{"compound": "rhombohedral CaLa2PbO6", "space_group": "R-3, no. 148", "method": "DFT (r2SCAN)", "median energy of optical transitions [eV]": 7.968}
{"compound": "tetragonal MgInAlTe4", "space_group": "I-4, no. 82", "method": "hybrid DFT (HSE06)", "calculated minimum direct band gap [eV]": 2.412, "hole effective mass m_h* harmonically averaged over directions [m_0]": 0.340}
{"compound": "low cristobalite (silicon(IV) oxide)", "method": "DFT-PBEsol", "K_0 [GPa]": 13, "observed": "bulk modulus = 16.4 GPa (single crystal, Brillouin scattering)"}
{"compound": "tetragonal TiV5Cr2", "space_group": "I4/mmm, no. 139", "method": "SevenNet-l3i5 (machine-learned potential)", "formation energy from the elements [eV per atom]": -0.02}
{"compound": "SnTe (stannous telluride)", "system": "nanosheet", "method": "HSE06@PBE", "calculated electronic band gap [eV]": 0.83}
{"compound": "MgMnCoPt", "space_group": "P42/mmc", "method": "DFT-PBEsol", "calculated electronic band gap [eV]": 0.00}
{"compound": "W2SSe2Te", "space_group": "P3m1", "system": "-0.8% biaxial strain in the (0001) plane", "method": "HSEsol", "calculated electronic band gap [eV]": 1.29}
{"compound": "trigonal TiVSTe3", "space_group": "P3m1, no. 156", "method": "r²SCAN+rVV10", "volume per atom [A^3/atom]": 25.0}
{"compound": "trigonal Pt3CuAl2", "space_group": "P3m1, no. 156", "system": "cell parameters taken from Ni3CuAl2", "method": "DFT (r2SCAN)", "density of states N(E) averaged over approximately E_F ± 0.2 eV [states/eV per atom]": 0.414, "G_H [GPa]": 143.8, "Young's modulus E in the Hill approximation [GPa]": 391.4, "elastic stiffness coefficient c11 [GPa]": 700.5, "elastic stiffness coefficient c12 [GPa]": 367.6, "elastic stiffness coefficient c13 [GPa]": 338.9}
{"compound": "tetragonal MnPtNi2", "space_group": "P4/mmm, no. 123", "system": "at p = 2.5 GPa", "method": "DFT (r2SCAN)", "lattice constant a [Å]": 3.674, "c [Å]": 3.672, "D_calc [g cm⁻³]": 12.31, "mean nearest-neighbour distance [Å]": 2.597, "average Ni-site bond length (12 nearest neighbors) [Å]": 2.597}
{"compound": "Ir2Cu5", "space_group": "R-3m", "method": "DFT (r2SCAN)", "density of states N(E) averaged over approximately E_F ± 0.2 eV [states/eV per atom]": 0.528}
{"compound": "Nb2O5", "space_group": "P-1", "method": "HSE06+D3", "calculated electronic band gap [eV]": 4.21, "observed": "Nb2O5 (phase not stated): band gap = 3.41 eV"}